{"compound": "In2O6Ru", "space_group": "P212121", "method": "hybrid DFT (HSE06)", "computed electronic band gap [eV]": 1.5}
{"compound": "OsSbSe", "space_group": "Pbca", "method": "G0W0 with spin-orbit coupling", "computed electronic band gap [eV]": 1.1}
{"compound": "SrC3", "space_group": "P21/c", "method": "r2SCAN+rVV10", "computed electronic band gap [eV]": 0.0}
{"compound": "CaCr2O4", "space_group": "Pmma", "method": "hybrid DFT (HSE06)", "computed electronic band gap [eV]": 4.7}
{"compound": "BaO18V13", "space_group": "R-3", "method": "hybrid DFT (HSE06)", "computed electronic band gap [eV]": 1.7}
{"compound": "BiScSe3", "space_group": "Pnma", "method": "r2SCAN+rVV10", "computed electronic band gap [eV]": 1.5}
{"compound": "Be13C5N2", "space_group": "I-4m2", "method": "DFT (r2SCAN)", "computed electronic band gap [eV]": 1.8}
{"compound": "BiLaOSSe", "space_group": "P4/nmm", "method": "HSE06 with spin-orbit coupling", "computed electronic band gap [eV]": 0.4, "experimental value": "band gap = 0.5 eV (polycrystal, diffuse reflectance)"}